Simulation summary

Formula & Symmetry & Method & Remark & Optical dielectric constant & lab value \\
\hline
AgGaS2 (AGS) & #122 & r²SCAN & a coarse k-mesh leaves it low & 6.1 & electronic permittivity 5.7 (optical reflectivity) \\